Q: What does r2SCAN+rVV10 give for a sheet of WSSe [Imm2] (1 layer)?
A: The E_vac − E_VBM is 5.55 eV.

Task: estimate the hybrid DFT (HSE06) result for the (110) surface of ZnTe [F-43m] (12.9 Å film).
Answer: E_vac − E_VBM 5.65 eV
In experiments on the (110) surface of ZnTe (F-43m), the ionisation energy is 5.76 eV ((110) face).

Q: What does DFT (r2SCAN) give for CuPt-ordered Ga₀.₅Al₀.₅As(112̄0) [No. 160] (film thickness 6.1 Å)?
A: The E_vac − E_VBM is 5.46 eV.

Q: What does r2SCAN+rVV10 give for SnPbTe₂(010) [No. 12] (film thickness 11.5 Å)?
A: The E_vac − E_VBM is 4.49 eV.

Task: estimate the DFT-PBE result for the (10-10) surface of hexagonal-diamond Ge [P63/mmc] (3.5 Å film, hydrogen-capped).
Answer: E_vac − E_VBM 4.35 eV

Task: estimate the DFT (r2SCAN) result for a 2D sheet of 2H-stannic sulfide (1-layer).
Answer: E_vac − E_VBM 7.16 eV
In the lab, SnS2 (P-3m1) shows an ionisation energy of 6.54 eV.

Task: estimate the DFT (r2SCAN) result for a 2D sheet of BiSrTe₂F (remark: doubtful: the k-mesh, or the interpolation on it, may be too coarse).
Answer: E_vac − E_VBM 5.21 eV

Q: What does DFT (r2SCAN) give for ordered In₀.₅Al₀.₅As₀.₅Sb₀.₅(112̄0) [No. 160] (film thickness 8.8 Å)?
A: The E_vac − E_VBM is 5.19 eV.

Task: estimate the DFT-PBEsol result for the (010) face of zinc germanium dinitride (ZnGeN₂) [No. 14] (film thickness 15.9 Å).
Answer: E_vac − E_VBM 5.91 eV

Q: What does DFT (LDA) give for the (11-20) surface of YCoO3 [R-3c] (7.9 Å film)?
A: The E_vac − E_VBM is 5.46 eV.

Q: What does PW91 give for AlGaS₃(010) [No. 9] (film thickness 12.8 Å)?
A: The E_vac − E_VBM is 6.29 eV.

Task: estimate the DFT-PBEsol result for CuCsO(100) [No. 63] (film thickness 8.9 Å).
Answer: E_vac − E_VBM 2.44 eV